Computed values

When antiperovskite Co3InN is calculated with PBEsol, the mean atomic volume is 10.9 Å³ per atom.

We ran r2SCAN+rVV10 on Au2ReTi3 (space group P4/mmm) and found that its mean atomic volume is 16.2 Å³ per atom.

We ran MACE-MPA-0 (machine-learned potential) on Zr2CSb (space group P63/mmc) and found that its incompressibility is 157 GPa.

When SnPbAuBr7 (space group P1) is calculated with r2SCAN, the formation energy per atom is -0.80 eV/atom.

We ran r2SCAN on In2OSc4 (space group I4/mmm) and found that its formation energy per atom is -1.28 eV/atom.

When BeNa2Se4Si (space group I-4) is calculated with r2SCAN, the formation energy per atom is -0.97 eV/atom.

When HfLuO6Sb (space group P312) (on the lattice of LaHfSbO6) is calculated with r2SCAN (remark: without LO-TO splitting), the highest phonon wavenumber at q = 0 (without LO–TO splitting) is 606 cm⁻¹.

As measured, unstrained Ir (Fm-3m) has a volume of 14.15 Å³/atom (diffraction). When iridium (+1.6% biaxial strain in the (111) plane) is calculated with MEAM (force field), the mean atomic volume is 14.5 Å³ per atom.

We ran r2SCAN on AlGa2InSb4 (space group I-4) and found that its formation energy per atom is -0.24 eV/atom.

We ran HSE06 on BaF2Sr (space group R-3m) (+3% biaxial strain in the (0001) plane, other dimensions held) and found that its energy difference ΔE with respect to the unstrained lattice is 12.08 meV atom⁻¹ and its average in-plane stress (tensile positive) is 2.091 GPa.

When S2Sc3Se2 (space group C2/m) (+3% biaxial strain in the (001) plane, other dimensions held) is calculated with HSE06, the density of states N(E) averaged over approximately EF ± 0.2 eV is 0.247 states/eV per atom, the energy difference ΔE with respect to the unstrained lattice is 18.72 meV atom⁻¹ and the average in-plane stress (tensile positive) is 4.389 GPa.

When CrMnV4 (space group P4/mmm) is calculated with HSE06, the mean atomic volume is 12.1 Å³ per atom.

We ran HSE06 on caesium iodate (space group R3m) and found that its lowest zone-center optical phonon frequency (negative if imaginary) is 67.05 cm⁻¹.

When BaGeSr (space group F-43m) is calculated with r2SCAN, the mean atomic volume is 40.5 Å³ per atom.

We ran PBEsol+SOC on Bi2CuO6Ru (space group R3) (remark: not the ground state) and found that its total magnetic moment per atom is 0.12 μB/atom.

When IrPtSi2 (space group Pmn21) is calculated with v2-sregTM, the density of states N(E) averaged over approximately EF ± 0.2 eV is 0.130 states/eV per atom.

When Al2NiRh (space group Cm) is calculated with PBEsol (remark: without LO-TO splitting), the highest phonon wavenumber at q = 0 (without LO–TO splitting) is 380 cm⁻¹.

When GePt4Si (space group P4/mmm) is calculated with r2SCAN-L, the mean atomic volume is 16.4 Å³ per atom.

Experimentally, HfS2 (hexagonal, P-3m1) has a density of 6.03 g/cm³ (theoretical density). When hafnium(IV) sulfide (space group Fd-3m) is calculated with r2SCAN+D3(BJ), the mass per unit volume is 5.935 g/cc, the average nearest-neighbour interatomic distance is 2.542 Å, the a-axis length is 10.28 Å and the minimum distance from Hf to any other atom is 2.542 Å.

When Ag3C6LiNa2 (space group R32) (+2.25% uniaxial strain along [11-20]) is calculated with PBEsol, the total (electronic + ionic) dielectric constant is 5.4.

We ran PBEsol on AlLuNb2O8 (space group Cm) and found that its incompressibility is 159 GPa.

We ran BEEF-vdW on AgF6RbTi (space group P312) and found that its formation energy per atom is -2.94 eV/atom.

We ran r2SCAN+D3(BJ) on TeV2 (space group P4/nmm) and found that its density of states N(E) averaged over approximately EF ± 0.4 eV is 0.761 states/eV per atom and its highest Gamma-point phonon wavenumber of the calculated cell is 315.2 cm⁻¹.

When As4Pb3 (space group P-43m) is calculated with r2SCAN, the formation energy per atom is 0.14 eV/atom.